First-principles data

At the HSE06 level, Ca3WO6 (No. 146) shows a V/N of 13 Å³/atom. As measured, Ca3WO6 (P21/c) has a volume of 12.91 Å³/atom (diffraction).
According to r²SCAN, Ba4Al5SiAsO12 (I-4) has a modulus of elasticity in shear of 42 GPa and an E-modulus of 109 GPa.
At the r²SCAN level, AgHg2InS4 (No. 121) shows a V/N of 25 Å³/atom.
At the r²SCAN level, Ti4C3N (No. 221) shows a modulus of elasticity in shear of 210 GPa and an E-modulus of 502 GPa.
At the r²SCAN level, MgMnW3N5 (No. 186) shows a D_calc of 11.67 g/cm³, an energy relative to competing phases of 72 meV per atom, an atomisation energy per atom of 5.98 eV per atom and a density of states at the Fermi level of 0.14 per eV per atom.
According to r²SCAN, LiBi3O8 (No. 3) has a magnetization M of 0.0 μB per atom.
At the r²SCAN level, K2PaSbO6 (No. 225) shows a K_0 of 160 GPa.
At the HSE06 level, RbCdAs (No. 129) shows a calculated electronic band gap of 0.8 eV.
According to r²SCAN, HgIn4Ge4Si5As6 (Cc) has a clamped-ion permittivity ε_∞ computed with the r2SCAN functional of 15.11.
According to the study of adsorption in HSE06+D4 (starting from r²SCAN's structures), the AuHf30SbC15TeBr28 (001) surface (No. 8) has a ΔE_ads of H (HSE06-D4) of -0.58 eV.
According to r²SCAN, Tm13Te20 (No. 10) has a D_calc of 7.03 g/cm³, an energy relative to competing phases of 23 meV per atom and a density of states at the Fermi level of 0.20 per eV per atom.
At the r²SCAN+rVV10 level, HfTiMoO7 (No. 11) shows a V/N of 12 Å³/atom.
According to the study of a defect (r²SCAN, along one configuration coordinate), a substitutional Be impurity at the Al site in AgAlSnSe4 (No. 82) has a room-temperature linewidth of the acceptor emission band of 0.15 eV.
According to r²SCAN, RbInO2 (No. 166) has a magnetization M of 0.0 μB per atom.
According to r²SCAN, ZrMnFe (No. 74) has a formation enthalpy of -0.1 eV per atom.
At the r²SCAN level, TiAlSi (No. 43) shows a V/N of 15 Å³/atom.
According to band alignment (HSE06, as a correction to r²SCAN), the (110) surface of ZnInGa2As3Te (Cmc21) (against: TiO2) has a HSE06 conduction band offset relative to rutile TiO2 of 0.88 eV, a VBO relative to rutile TiO2 (HSE06, positive for a VBM below that of the rutile) of -3.17 eV and a HSE06 minimum band offset relative to rutile TiO2 of -3.17 eV.
At the r²SCAN+rVV10 level, KSnCl3 (No. 62) shows a magnetization M of 0.0 μB per atom.
According to r²SCAN, Sc3GeS2 (Immm) has a modulus of elasticity in shear of 66 GPa and an E-modulus of 160 GPa.
According to r²SCAN+rVV10, NaNbTe2 (No. 160) has a modulus of elasticity in shear of 34 GPa and an E-modulus of 83 GPa.
At the r²SCAN+rVV10 level, BaSrSi2N4 (No. 61) shows a modulus of elasticity in shear of 74 GPa and an E-modulus of 190 GPa.
At the r²SCAN+rVV10 level, HgBeTe2 (No. 122) shows a calculated electronic band gap of 1.5 eV.
At the r²SCAN level, Ca3Si2Te6 (No. 163) shows a V/N of 34 Å³/atom.
According to r²SCAN, NaLiCaI4 (P4122) has a D_calc of 3.67 g/cm³, an energy relative to competing phases of 12 meV per atom and an atomisation energy per atom of 3.00 eV per atom.